First-principles data

At the r²SCAN level, tetragonal CdPd₄Si₂ (P4₂/mnm, tetragonal) shows an incompressibility of 146 GPa. At the r²SCAN level, the (112) surface of Sr2Pd3As3 (Immm) shows an E_surf of 0.84 J m⁻². At the DD-RSH-CAM level, tetragonal CaSiP₂ (P4₁2₁2, tetragonal) shows a calculated DD-RSH-CAM minimum direct gap minus fundamental gap of 0.00 eV. According to HSE06, ruarsite (RuAsS) (P21/c) has a net spin moment of 0.00 Bohr magnetons per atom. At the r²SCAN level, orthorhombic Zn₆Ag₆Mg (010) (Immm, orthorhombic) shows an E_surf of 1.03 J m⁻². At the the study of a defect (r2SCAN, against HSE06's band edges) level, an interstitial Ni atom in triclinic ordered Ga₁.₅Al₀.₅O₃ (P1̄, triclinic) shows a defect formation energy at mid-gap under the most favorable growth conditions of 2.57 eV and an interstitial E_f at E_F = E_g/2 (elemental chemical potential) of 2.57 eV. At the r2SCAN+rVV10 level, tetragonal SnLa₂Te (I4₁/amd, tetragonal) shows a ΔH_f of -1.44 eV per atom. At the PBEsol level, D022-Ga₃Ti shows an average surface energy of the equilibrium crystal shape of 1.52 J m⁻², a relative area of the most exposed facet family in the Wulff construction of 42 %, a flatness of the Wulff construction of 1, an elongation of the Wulff shape of 1.08, a sphericity Ψ of the equilibrium particle shape of 0.96 and a formation energy of a 5 nm nanoparticle of -0.251 eV per atom. At the HSE06 level, trigonal Cd₂PbCl₆ (P3̄1m, trigonal) shows a calculated smallest valence-to-conduction band separation at the same k-point of 4.56 eV. At the r²SCAN level, monoclinic Nb₂SrO₆ shows a cell volume per atom of 13.3 Å³ per atom. As measured, it has a volume of 13.18 Å³/atom (diffraction). According to r2SCAN+rVV10, rhombohedral ordered Sr₀.₈Ca₀.₂O (R3̄m, rhombohedral) has a mass density of 4.80 g/cm3, a decomposition energy ΔE_d (compound minus competing phases) of 18 meV/atom and a cohesion energy of 5.50 eV per atom. According to r2SCAN+U, monoclinic MoZrO₄ (P2/c, monoclinic) has a calculated band gap of 1.21 eV. According to an estimate of Ce³⁺'s light (PBEsol ΔSCF and a learned potential's force constants), pyrochlore La2Hf2O7 (Fd-3m) has an estimated ΔE_Stokes(Ce³⁺) of 0.14 eV and an estimated FWHM of each of the two Ce³⁺ emission bands at room temperature of 152 meV. According to HSE06, as a correction to r2SCAN+rVV10, monoclinic Cd₂TeI₃ (102̄) (P2₁/c, monoclinic) (against: TiO2) has a HSE06 depth of the valence band maximum below the vacuum level of 6.93 eV and an E_vac − E_C (HSE06) of 4.19 eV. At the HSE06 level, tetragonal UK₂O₄ (I4/mmm, tetragonal) shows a calculated band gap of 3.98 eV. According to r²SCAN, Ge-II (without spin polarization) has a ΔH_f of 0.36 eV per atom. According to the study of doping limits (r2SCAN+rVV10, against HSE06's band edges), BaSb2B2O7 (R32) has an n-type doping limit (E_CBM − E_F) of 0.06 eV and an E_pin(p-type) − E_VBM of 1.69 eV. At the r²SCAN level, hexagonal Ti₄GeN₃ (P6₃/mmc, hexagonal) shows a cell volume per atom of 11.1 Å³ per atom. According to an optimally tuned hybrid (PBE-based), rhombohedral AlSiTe (R3̄m, rhombohedral) has an optimally tuned short-range exact-exchange fraction of 20.8 % and a spatial spread of the Wannier orbital on which the hybrid functional is tuned of 2.33 Å². According to the study of a defect (r2SCAN, against HSE06's band edges, with one trapped carrier's self-interaction removed), a Na substitutional on Sr in tetragonal Au₂Sr₅O₈ (I4/mmm, tetragonal) has a defect formation energy at mid-gap under the most favorable growth conditions of 0.46 eV. According to RPBE, orthorhombic BiSn₂In (102) (Pmmn, orthorhombic) has a work function Φ of 3.83 eV. At the HSE06 level, monoclinic SnZnCu₂Te₃S (Cm, monoclinic) shows a calculated band gap of 0.49 eV. According to r²SCAN, monoclinic BaTeO₃ (001) (P2₁/m, monoclinic) has an E_vac − E_CBM (semilocal DFT) of 2.14 eV and a semilocal IP of 5.31 eV. At the r2SCAN+U level, V12O29 (C2/m) (remark: the magnetic order is undecided) shows a net spin moment of 0.05 Bohr magnetons per atom.